Simulation summary

Q: What does DFT (r2SCAN) give for Lu2FeAl3 (R-3m)?
A: The density ρ is 7.37 g/cm^3, the E_hull (compound itself excluded from the hull) is 12 meV/atom, the cohesive energy (E_coh) is 4.45 eV/atom and the D(EF) is 0.69 per eV per atom.

Task: estimate the DFT (r2SCAN) result for Sc6Co5Ru (Immm).
Answer: net magnetic moment μ 0.0 μ_B/atom

Q: What does r2SCAN+rVV10 give for the (13-3) facet of CuGe2As3 (Cc)?
A: The E_surf is 0.9 J m⁻².

Q: What does the study of doping limits (r2SCAN+rVV10, against HSE06's band edges) give for the zinc gallium aluminum sulfide ZnGaAlS4 (I-4)?
A: The EC − EF at the n-type doping limit is 1.20 eV and the p-type doping limit relative to the valence band maximum is 1.20 eV.

Task: estimate the a search for surface states (r2SCAN) result for the gallium aluminum antimonide Ga7AlSb8 (F-43m) (remark: a narrow gap among heavy atoms, without spin-orbit coupling).
Answer: calculated extent of unoccupied surface states into the band gap 0.00 eV, calculated intrusion of filled surface bands into the bulk gap 0.00 eV and calculated portion of the bandgap spanned by surface states 0.00 eV

Q: What does r2SCAN+rVV10 give for a neutral Bi vacancy in rhombohedral Bi2Se3 (R-3m)?
A: The change in total cell magnetization due to one vacancy is 0.00 μ_B.

Q: What does DFT (r2SCAN) give for the uranium cobalt arsenide UCoAs2 (P4/nmm)?
A: The density ρ is 10.23 g/cm^3, the E_hull (compound itself excluded from the hull) is -2 meV/atom, the cohesive energy (E_coh) is 4.70 eV/atom and the D(EF) is 0.56 per eV per atom.

Task: estimate the DFT (r2SCAN) result for the potassium barium bismuth oxide KBa2Bi3O9 (P-3m1).
Answer: density ρ 7.51 g/cm^3, E_hull (compound itself excluded from the hull) -2 meV/atom, cohesive energy (E_coh) 4.26 eV/atom and D(EF) 0.09 per eV per atom

Task: estimate the r2SCAN+rVV10 result for the (023) surface of karrooite (MgTi2O5) (Cmcm).
Answer: E_surf 1.0 J m⁻²

Q: What does DFT (r2SCAN) give for TiTaSb (I4/mmm)?
A: The shear modulus G is 44 GPa and the modulus of elasticity is 117 GPa.

Task: estimate the HSE06 with spin-orbit coupling where it matters, over all directions result for Sr3AlSbO7 (I4mm).
Answer: average electron effective mass 0.56 m_0

Task: estimate the DFT (r2SCAN) result for LuAgSn intermetallic (P-62m).
Answer: cell volume per atom 23 Å³ per atom

Q: What does DFT (r2SCAN) give for the neutral N vacancy (V_{N}) in lithium barium nitride LiBaN (Pnma)?
A: The change in total cell magnetization due to one vacancy is 0.00 μ_B.

Task: estimate the r2SCAN+rVV10 result for the rubidium copper selenide Rb3CuSe2 (R-3c).
Answer: ΔEf -1.0 eV/atom

Q: What does DFT (r2SCAN) give for olivine-type Mg2SiS4?
A: The density ρ is 2.43 g/cm^3, the E_hull (compound itself excluded from the hull) is -44 meV/atom and the cohesive energy (E_coh) is 4.17 eV/atom.

Task: estimate the r2SCAN+rVV10 result for the samarium bismuth oxide Sm2BiO2 (I4/mmm).
Answer: shear modulus G 38 GPa and modulus of elasticity 97 GPa

Task: estimate the hybrid DFT (HSE06) result for the manganese indium aluminum selenide MnInAlSe4 (I-4).
Answer: calculated energy gap 2.5 eV

Q: What does DFT (PBEsol) give for theta-copper dialuminide?
A: The bulk modulus B is 110 GPa.
When it is measured, the bulk modulus is 113.4 GPa (4.2 K, ultrasonic pulse-echo).

Task: estimate the HSEsol result for the strontium gallium oxide Sr3Ga2O6 (P21/c).
Answer: ΔEf -2.5 eV/atom

Task: estimate the DFT (r2SCAN) result for Ti4SiBi2 (I4/mcm).
Answer: density ρ 7.75 g/cm^3, E_hull (compound itself excluded from the hull) -46 meV/atom, cohesive energy (E_coh) 4.50 eV/atom and D(EF) 0.94 per eV per atom

Q: What does DFT (r2SCAN) give for the niobium copper silicide NbCuSi (Pnma)?
A: The ΔEf is -0.5 eV/atom.

Q: What does r2SCAN0 give for Sc8VSi7O28 (Cm)?
A: The ΔEf is -3.5 eV/atom.

Task: estimate the the study of adsorption in BEEF-vdW (on RPBE's structures) result for the (10-10) facet of ruthenium iridium oxide Ru2IrO6 (P321) (slab: large).
Answer: BEEF-vdW ensemble uncertainty in the S adsorption energy 0.15 eV

Task: estimate the r2SCAN+rVV10 result for the (001) surface of Bi3RuO7 (C2221) (remark: from the mean of two faces 1.0 eV apart; about 0.7 eV more on a face of like energy).
Answer: depth of the conduction band minimum below the vacuum level in semilocal DFT 4.50 eV and ionization energy (IE) calculated with a semilocal XC functional 4.82 eV

Q: What does r2SCAN+rVV10 give for Bi8MgGe7Se20 (Cm) (spin-unpolarized)?
A: The calculated energy gap is 0.8 eV.

Q: What does r2SCAN+rVV10 give for the barium aluminum silicide Ba3Al2Si2 (Immm)?
A: The specific surface energy of the easiest face in its most favourable termination is 0.42 J m⁻² and the Φ (lowest-energy face, lowest-energy termination) is 1.80 eV.

Q: What does DFT (r2SCAN) give for the cesium rhodium phosphide CsRh2P2 (I4/mmm)?
A: The bulk modulus B is 61 GPa.

Q: What does r2SCAN+D4 give for LiH2SeI (P21)?
A: The ΔEf is -0.6 eV/atom.

Task: estimate the r2SCANh result for NaAg7Ga8Se8S8 (P1).
Answer: cell volume per atom 23 Å³ per atom

Task: estimate the the study of adsorption in HSE06 (starting from r2SCAN's structures) result for the (10-14) facet of hafnium titanium nitride HfTiN2 (R-3m).
Answer: HSE06 ΔE_ads(H) -0.37 eV, HSE06 adsorption energy of OH -1.665 eV and HSE06-calculated ΔE_H* − ΔE_OH* 1.30 eV

Task: estimate the the study of a defect (r2SCAN, against HSE06's band edges) result for In on Al's site in Ga7AlP8 (F-43m).
Answer: energy of formation of the defect with the Fermi energy at the gap centre, in the growth limit that favours it 0.22 eV and E_form (lowest-energy defect site, midgap EF, growth conditions favouring the defect) 0.22 eV

Q: What does DFT (r2SCAN) give for the (101) facet of barium lanthanum scandium oxide BaLa2Sc2O7 (I4/mmm)?
A: The ionization potential is 4.0 eV.